- trigonal SnBi2 (P-3m1): r²SCAN formation energy 0.04 eV/atom
- tetragonal manganese monoselenide (P4/nmm): HSE atomic volume 27.3 A^3/atom; vs observed: MnSe (P63mc): volume = 24.70 Å³/atom (diffraction)